Simulation summary

## W2SeTe3 (P-3m1), P-3m1 chemical order, 20% hetero-pairs
LDA results
calculated band gap: 0.45 eV

## Sr3CaSe4 (Cmmm)
r2SCANh results
calculated band gap: 3.21 eV

## α-gallium sesquioxide, (0001)-plane biaxial strain: +0.5%
HSE06@PBE results
calculated band gap: 3.88 eV
experimental value: unstrained Ga2O3 (α, corundum, R-3c): band gap = 5.1 eV

## Ba2BiTaO6 (R-3), +2% biaxial strain in the (0001) plane
PBEsol results
calculated band gap: 2.50 eV
experimental value: Ba2BiTaO6 (R-3): band gap = 3.2 eV (film, 40 nm, optical absorption)

## InAlPSb (Pmm2), -1.2% uniaxial strain parallel to [001]
GW (G0W0 from PBE) results
calculated band gap: 0.71 eV

## silver chromium diselenide (R3m), ferromagnetic configuration
HSE03 results
calculated band gap: 0.84 eV
experimental value: AgCrSe2 (ordered layered phase, R3m): band gap = 0.5 eV (single crystal, optical conductivity from reflectivity)

## NbOCl3 (P-421m)
rev-vdW-DF2 results
calculated band gap: 2.72 eV

## ScBSe3 (I-4m2), (001)-plane biaxial strain: +3%
PBEsol results
calculated band gap: 0.00 eV

## Ga4SeS3 (P3m1)
HSE06@PBE results
calculated band gap: 2.11 eV

## Cd2SeTe (R-3m), +2.4% uniaxial strain parallel to [0001]
PBEsol results
calculated band gap: 0.00 eV

## Ti2PtSe2Te4 (P3m1), -4.5% [11-20] uniaxial strain, lateral dimensions fixed
rev-vdW-DF2 results
calculated band gap: 0.00 eV

## Si2GeSn (Pmm2), (001)-plane biaxial strain: -2.4%
PBE0 results
calculated band gap: 1.07 eV

## Na2TiWO6 (P4/mmm)
LDA results
calculated band gap: 0.00 eV

## MgZn2O3 (Cc)
HSE06@PBE results
calculated band gap: 3.30 eV
experimental value: MgZn2O3 (alloy, P63mc): band gap = 3.99 eV (film, optical transmission)

## La4O4SSe (P2/m), +3.6% biaxial strain in the (001) plane
RPBE results
calculated band gap: 2.49 eV

## GaAlN2 (P3m1), (0001)-plane biaxial strain: -1%
GW (G0W0 from PBE) results
calculated band gap: 4.18 eV

## gadolinium oxyselenide (P-3m1)
WC results
calculated band gap: 1.19 eV
experimental value: band gap = 3.6 eV (powder)

## Ti4Al2CN (P-3m1), (0001) plane strained biaxially by -1.5%, remaining dimensions unchanged
PBE results
calculated band gap: 0.00 eV

## RbAu3S2 (C2/m)
PBEsol results
calculated band gap: 1.32 eV

## LaY2GaO6 (P3m1)
HSEsol results
calculated band gap: 3.31 eV

## tungsten monophosphide (P-6m2)
TPSS results
calculated band gap: 0.00 eV
experimental value: WP (B31, Pnma): band gap = 0 eV (a metal, no gap)

## T1-phase sodium metaniobate, (001)-plane biaxial strain: -1.5%
HSE06@PBE results
calculated band gap: 3.63 eV
experimental value: unstrained NaNbO3 (Pbcm): band gap = 3.28 eV (approximate)

## CrFeZnAl (P4mm)
PBE+rVV10L results
calculated band gap: 0.00 eV

## GeBi2Sb2Te7 (P-3m1)
HSE06 results
remark: doubtful: the step to a band edge, which was taken from another method's bands, may not hold here
calculated band gap: 0.49 eV

## ZrSiC2 (P6_3mc)
HSEsol results
calculated band gap: 1.22 eV

## TaTiRu2 (P4/mmm), +4.5% shear deformation between [110] and [001]
rSCAN results
calculated band gap: 0.00 eV

## MgS2 (R-3m), +4.5% shear deformation between [0001] and [1-100]
HSE06@PBE results
calculated band gap: 2.07 eV

## Zn2SeTe (Pmn2_1)
PBEsol+D3 results
calculated band gap: 0.96 eV
experimental value: ZnSe0.5Te0.5 (alloy, F-43m): band gap = 2.12 eV

## In2GaAs3 (Imm2), using the In2GaP3 cell parameters
PBEsol results
calculated band gap: 0.38 eV

## TaNb3Mo2 (P-3m1)
PBE results
calculated band gap: 0.00 eV

## sapphire (aluminum(III) oxide), (0001) plane strained biaxially by -3.6%, remaining dimensions unchanged
GW (G0W0 from PBE) results
calculated band gap: 9.63 eV
experimental value: unstrained Al2O3 (sapphire, R-3c): band gap = 9.0 eV (300 K)

## PtLi (Pm-3m)
LDA results
calculated band gap: 0.00 eV